Simulation summary

1. GeSi2N4 (R3m), at 8 GPa: PBEsol volume 8.7 Å³ per atom
2. ordered AlP0.5Sb0.5 (P-4m2): PBEsol C33 99.61 GPa, C44 44.85 GPa
3. ordered Sn0.25Si0.75 (P3m1): r2SCAN a 4.033 Å, length of lattice vector c 13.32 Å, mass per unit volume 3.592 g cm⁻³, average nearest-neighbor distance 2.417 Å
4. γ-sodium ferrite: PBE+U volume 14.5 Å³ per atom [observed: NaFeO2 (Pna21): volume 13.60 Å³/atom (diffraction)]
5. LiFeS2 (P-3m1): vdW-DF-cx D(E) averaged from about 0.2 eV below to about 0.2 eV above EF 0.935 states/eV per atom, Fermi velocity averaged over the Fermi surface 1.094 10⁵ m/s, spin polarization near EF -99.14 %, max. atomic spin moment ms 0.968 μ_B
6. ordered Ta0.5Nb0.5P (P3m1): PBEsol volume 18.8 Å³ per atom
7. ordered Hf0.5Zr0.5O2 (P2_1/c): LAK (remark: doubtful: it includes the strain energy of another functional's geometry) formation enthalpy -3.86 eV per atom
8. ordered Mg0.5Cd0.5Se (P3m1): PET-OMAD-S (machine-learned potential) compression modulus 47 GPa
9. ordered W0.5Mo0.5SSe (P-6m2), (0001)-plane biaxial strain: +3.6%: PBE+D3(BJ) (remark: without LO-TO splitting) highest-frequency Γ mode without LO–TO splitting 434 1/cm
10. Al3As2Sb (P3m1): PBEsol polycrystalline transverse sound velocity 2.987 km s⁻¹, ΘD (elastic) 339.1 K
11. α-V2O5 (Pmmn), +1.5% biaxial strain in the (100) plane: LDA (remark: doubtful: it relaxed to a cell whose proportions differ from the given one's by over 8%) volume 11.8 Å³ per atom [observed: unstrained V2O5 (Pmmn): volume 12.65 Å³/atom (diffraction)]
12. TiCoCu2 (P4mm): r2SCAN (remark: doubtful) D(E) averaged from about 0.2 eV below to about 0.2 eV above EF 0.537 states/eV per atom